Computed values

[MACE-MPA-0 (machine-learned potential)] V3Ag (Pm-3n) (remark: without LO-TO splitting): maximum zone-center phonon frequency (no LO-TO splitting) = 176 cm^-1
[PBEsol] Ga2O3 (R-3), at 6 GPa (remark: without LO-TO splitting): maximum zone-center phonon frequency (no LO-TO splitting) = 696 cm^-1 [experiment: Ga2O3 (C2/m): highest zone-centre phonon 767 cm⁻¹ (at room temperature, by Raman scattering, on a single crystal)]